Computed values

[r2SCAN] NaCN phase III: V/N = 15.6 Å³ per atom
[SG4] TiVRh2 (P4/mmm): V/N = 13.8 Å³ per atom
[PET-OMat-S (machine-learned potential)] Ti2Ni2InSb (I-42d): V/N = 17.5 Å³ per atom
[r2SCAN+rVV10] CeTi2O6 (P-31m, no. 162): V/N = 12.0 Å³ per atom [measured: CeTi2O6 (C2/c): volume = 12.28 Å³/atom (diffraction)]
[r2SCAN] Ba2InO4 (I4/mmm, no. 139): V/N = 16.9 Å³ per atom
[PBEsol+U] PbFCl-type DyOCl: V/N = 16.4 Å³ per atom
[SG4] BaSrO2 (P4/mmm): V/N = 19.0 Å³ per atom
[HSE06] TiGeN2O (Cc, no. 9): V/N = 15.3 Å³ per atom
[PBEsol] Ba3CaPd2O6 (C2, no. 5): V/N = 16.0 Å³ per atom
[r2SCAN] AuSeO4 (I-4, no. 82): V/N = 14.6 Å³ per atom
[PBEsol] Ca3PbH2 (Cmcm, no. 63): V/N = 21.5 Å³ per atom [measured: volume = 22.45 Å³/atom (296 K, diffraction)]
[PBEsol] calcite LuBO3: V/N = 11.2 Å³ per atom [measured: volume = 11.31 Å³/atom (diffraction)]
[r2SCAN] Mo5B2P (I4/mcm, no. 140): V/N = 12.4 Å³ per atom
[PET-OMAD-S (machine-learned potential)] In2Ga3AsSb4 (Imm2, no. 44): V/N = 29.6 Å³ per atom
[r2SCAN] Pd2Mn2PtNi2 (Amm2) (remark: not the ground state): V/N = 13.7 Å³ per atom
[SevenNet-0 (machine-learned potential)] Ti2TaSb (P4/mmm): V/N = 18.5 Å³ per atom
[MACE-MPA-0 (machine-learned potential)] CuIrS2 (P2/m, no. 10): V/N = 17.1 Å³ per atom
[MACE-MPA-0 (machine-learned potential)] WTi2VO8 (Cmmm, no. 65) (remark: not the ground state): V/N = 11.1 Å³ per atom
[PBEsol] SiO2 (R32): V/N = 16.1 Å³ per atom [measured: SiO2 (P3121): volume = 12.62 Å³/atom (diffraction)]
[r2SCAN+D3(BJ)] InGa3Te2S2 (Pm, no. 6): V/N = 27.1 Å³ per atom
[MACE-MPA-0 (machine-learned potential)] Au2SbTe (R-3m, no. 166): V/N = 24.3 Å³ per atom
[PBEsol] CaSbF6 (R-3, no. 148): V/N = 19.4 Å³ per atom
[PBEsol] Sc3AuGa2 (P4/mmm, no. 123): V/N = 18.5 Å³ per atom
[r2SCAN] RbF2 (I4/mmm): V/N = 18.7 Å³ per atom